DFT results

Crystal	Space group	Case	Theory	Remark	Result	experiment
CsNi<sub>2</sub>Se<sub>3</sub>	R-3m, no. 166	-	r2SCAN+rVV10	-	net magnetization 0.00 μ_B/atom	-
ordered BaHf<sub>0.5</sub>Ti<sub>0.5</sub>O<sub>3</sub>	Fm-3m, no. 225	-	HSE06 hybrid DFT	-	formation energy from the elements -3.34 eV/atom	-
PtInAl	R-3m, no. 166	wavelength: 633, thickness: 10	GGA-PBEsol	-	lowest plasma energy ħω_p over all polarisations 7.46 eV; E<sub>p</sub>,mid/E<sub>p</sub>,max of the three principal plasma energies 1; power reflection coefficient at 633 nm 83 %; Q<sub>LSP</sub> (−ε′/ε″) at 633 nm 2.67; CIE 1976 lightness (L*) 84; CIELAB red–green component 9	-
ZrGa3SiTe	P4/nmm	-	r2SCAN, from the optical spectrum	-	conduction-electron plasma energy 6.02 eV	-
Bi<sub>2</sub>GeTe<sub>4</sub>	R-3m, no. 166	-	r2SCAN+rVV10	without LO-TO splitting	highest optical phonon frequency at Γ 154 cm^-1	highest zone-centre phonon = 159.8 cm⁻¹ (single crystal, 4 K, Raman scattering)
Dy<sub>3</sub>Sc<sub>2</sub>S<sub>6</sub>	C2/m, no. 12	wavelength: 555, thickness: 200	GGA-PBEsol	-	CIELAB red–green component 17; yellowness (b*) -20; CIELAB chroma 26; fraction of incident solar radiation absorbed by a flat surface 53 %; T<sub>vis</sub> (daylight, 200 nm thick film) 10 %; hyperbolic bandwidth 0.00 eV	-
Li<sub>2</sub>Pt<sub>2</sub>Sn	P3m1, no. 156	-	r2SCAN meta-GGA	-	formation energy from the elements -0.60 eV/atom	-
TiH<sub>3</sub>	Fm-3m, no. 225	-	r2SCAN meta-GGA	-	cell volume per atom 5.6 Å3/atom	-
Rb<sub>2</sub>ZnSiTe<sub>4</sub>	C2, no. 5	-	r2SCAN meta-GGA	-	mass density 4.19 g cm⁻³; energy above the convex hull of competing phases 9 meV atom⁻¹; cohesive energy 2.84 eV/atom	-
Pd3In	P63/mmc	-	r2SCAN meta-GGA	-	line resistivity at 8 nm linewidth and 300 K (square cross-section, r2SCAN) 25.8 μΩ-cm	-
chalcopyrite CdSnP<sub>2</sub>	I-42d, no. 122	-	r2SCAN meta-GGA	-	net magnetization 0.00 μ_B/atom	-
Sr<sub>8</sub>H<sub>8</sub>I<sub>5</sub>Br<sub>3</sub>	P4mm, no. 99	-	r2SCAN+rVV10	-	cell volume per atom 24.2 Å3/atom	-
KCdSn	P6<sub>3</sub>/mmc, no. 194	-	r2SCAN+rVV10, for the best-conducting or the mean polarisation	above a zero of ε1 at 1.75 eV that is too damped to count	lowest plasmon resonance energy (max-conductivity or avg. polarization) 9.91 eV	-
hexagonal CdTe	-	-	r2SCAN, of the electrons alone, at long wavelengths	-	refractive index 2.703; refractive index anisotropy (Δn) 0.019	CdTe (F-43m): refractive index = 2.7 (mid-IR optics)
rock-salt ScSe	Fm-3m	-	PBEsol with the coupling to phonons	-	linear specific heat coefficient 5.42 mJ/(mol K²)	-
CaGe2S5	Fd-3m	-	r2SCAN+rVV10	-	mass density 3.04 g cm⁻³; energy above the convex hull of competing phases 71 meV atom⁻¹; cohesive energy 4.07 eV/atom	-
RaSrZr<sub>2</sub>O<sub>6</sub>	P4/mmm, no. 123	-	r2SCAN+rVV10	-	net magnetization 0.00 μ_B/atom	-
Rb2LiNiH6	P-3m1	-	r2SCAN meta-GGA	-	maximum local magnetic moment 0.50 Bohr magnetons; saturation magnetization 0.08 T; absolute value of the spin polarization at E<sub>F</sub> 100 %; ferromagnetic stabilization energy relative to the lowest competing magnetic order 15 meV per magnetic atom	-
Li<sub>2</sub>PtGa<sub>2</sub>	R-3m, no. 166	-	r2SCAN meta-GGA	-	net magnetization 0.00 μ_B/atom	-
LiC<sub>2</sub>O<sub>2</sub>	I-4, no. 82	-	r2SCAN meta-GGA	-	formation energy from the elements -1.06 eV/atom	-
Fe<sub>3</sub>Ge	Pm-3m, no. 221	-	r2SCAN meta-GGA	-	√⟨v_F²⟩ 6.46 10⁵ m/s; ω_p²(majority spin) − ω_p²(minority spin) 25.1 eV²	-
CuS	R3m	-	GGA-PBEsol	-	net magnetization 0.00 μ_B/atom	-
Chevrel LiMo<sub>6</sub>S<sub>8</sub>	-	-	r2SCAN meta-GGA	-	majority-minus-minority spin polarisation of the current 0.0 %	-
PbB<sub>2</sub>O<sub>2</sub>F<sub>4</sub>	P1, no. 1	-	r2SCAN meta-GGA	-	mass density 5.08 g cm⁻³; energy above the convex hull of competing phases 45 meV atom⁻¹; cohesive energy 5.42 eV/atom	-
ScOBr	Pmmn, no. 59	-	r2SCAN+rVV10	without LO-TO splitting	highest optical phonon frequency at Γ 583 cm^-1	-
Li2CuSi	F-43m	wavelength: 532, thickness: 10	PBEsol, from the optical spectrum	-	conduction-electron plasma energy 7.01 eV	-
ZrSiTe	P4/nmm, no. 129	-	rev-vdW-DF2	-	cell volume per atom 21.6 Å3/atom	volume = 21.66 Å³/atom (295 K, diffraction)
Ca4Ni7Ge6	Im-3m	-	a learned potential, at 300 K with vibrations, on a structure that the potential relaxed and DFT didn't	-	finite-temperature volume V at 300 K (MLIP, vibrations included) 16.50 Å3/atom	-
Ba<sub>2</sub>BiInS<sub>5</sub>	Cmc2<sub>1</sub>, no. 36	-	r2SCAN, static, by perturbation theory	-	maximum static SHG coefficient for parallel polarizations 6.18 pm/V; powder average of the second-order non-linear coefficient d at zero frequency 4.45 pm/V	-
Y<sub>2</sub>NS	R-3m, no. 166	-	r2SCAN meta-GGA	-	electrical resistivity at 300 K 31.6 μΩ-cm	-
Cs<sub>3</sub>Sb<sub>2</sub>I<sub>9</sub>	R3m, no. 160	-	r2SCAN+rVV10	-	mass density 4.75 g cm⁻³; energy above the convex hull of competing phases 7 meV atom⁻¹; cohesive energy 2.53 eV/atom	-
ordered Sr<sub>2</sub>Cd<sub>0.5</sub>Zn<sub>0.5</sub>P<sub>2</sub>	Pmm2, no. 25	-	r2SCAN meta-GGA	-	cell volume per atom 26.2 Å3/atom	-